First-principles data

| compound | space group | system | method | remark | result | measured |
|---|---|---|---|---|---|---|
| Al2YScN4 | P2/m | - | PET-OMAD-S (machine-learned potential) | without LO-TO splitting | highest optical phonon frequency at Γ 678 cm-1 | - |
| Ge2Sn5C | Pmm2 | - | PBEsol | - | DOS within ~0.2 eV of EF 0.235 states/eV per atom | - |
| TiZrAs | I4/mmm | at 15 gigapascals | LDA | - | DOS within ~0.2 eV of EF 0.519 states/eV per atom | - |
| FeTe | Fm-3m | - | OFR2 | not the ground state | cell volume per atom 20.0 Å³ per atom | FeTe (P63/mmc): volume = 17.67 Å³/atom (diffraction) |
| Al4NPAs2 | P-4m2 | constrained to the Ga4NPAs2 lattice | SCAN | - | calculated smallest direct gap 0.969 eV | - |
| stannite-type SnHgCu2Se4 | - | under uniaxial strain of +1% in the [110] direction | r2SCAN | without LO-TO splitting | highest optical phonon frequency at Γ 228 cm-1 | - |
| V2TaS5Se | P3m1 | - | r2SCAN+D3(BJ) | doubtful | G_Hill 31.76 GPa; VRH-averaged elastic modulus E 78.63 GPa; c11 181.9 GPa; c12 54.29 GPa; c13 10.09 GPa; c33 47.27 GPa | - |
| CdSiP2 | I-42d | +2% biaxial strain in the (100) plane, other dimensions held | PBEsol | - | strain energy 9.129 meV/atom; average in-plane normal stress (+ tensile, − compressive) 3.350 GPa | - |
| K4OCl2 | I4/mmm | - | PBEsol | doubtful | reciprocal of the direction-averaged inverse hole effective mass 1.405 m0 | - |
| Pt7Zr | Fm-3m | - | TM | - | cell volume per atom 15.6 Å³ per atom | - |
| Al6As5Sb | P3m1 | -3% isotropic strain within the (0001) plane | r2SCAN | - | lowest zone-center optical phonon frequency (negative if imaginary) 41.26 cm-1; directionally averaged lattice thermal conductivity κL at 300 K 44.57 W/mK; in-plane (⊥ c) lattice thermal conductivity at 300 K 51.80 W/mK; direction-averaged lattice contribution to the thermal conductivity at 300 K with every element isotopically pure 44.88 W/mK | - |
| Bi2S2ICl | Pm | - | PET-OMat-S+D3(BJ) (machine-learned potential) | - | frequency of the highest optical mode at Γ in the computed cell 254.3 cm-1; ΔH_mix relative to BiSCl (P3m1) and BiSI (P3m1) 4.015 meV/atom | - |
| Ta2PtPd | Cmmm | - | PBEsol | - | calculated bandgap 0.00 eV | - |
| RbNaHgF6 | P312 | - | SOGGA | - | cell volume per atom 19.4 Å³ per atom | - |
| Cu2HfP2 | P-3m1 | - | PET-OMAD-S (machine-learned potential) | - | bulk modulus B 139 GPa | - |
| Cu4CaSrSi4 | Cmmm | - | LDA | - | DOS within ~0.4 eV of EF 0.318 states/eV per atom; ΔH_mix relative to SrCu2Si2 (I4/mmm) and CaCu2Si2 (I4/mmm) 5.117 meV/atom | - |
| Sb2O5 | C2/c | - | r2SCAN0 | - | calculated smallest direct gap 3.861 eV | - |
| ScPdSn | F-43m | - | r2SCAN+rVV10 | - | E_f -0.89 eV/atom | - |
| In2MgSe3S | P1 | - | PBEsol | - | E_f -0.74 eV/atom | - |
| Ni2SrBaO6 | Fm-3m | - | PBEsol | - | calculated bandgap 0.00 eV | - |
| BaAsF | Cmcm | -2% isotropic strain within the (001) plane | r2SCAN+SOC | - | cell volume per atom 23.2 Å³ per atom | - |
| LaLuAg2Cu2Zn6 | Imm2 | - | SOGGA11 | - | DOS within ~0.4 eV of EF 0.472 states/eV per atom | - |
| wurtzite CdO | - | under uniaxial strain of -1% in the [1-100] direction | PBEsol | - | cell volume per atom 16.1 Å³ per atom | unstrained CdO (Fm-3m): volume = 12.94 Å³/atom (diffraction) |
| TaLi3Se3S | Cm | - | HSE06 | - | cell volume per atom 24.3 Å³ per atom | - |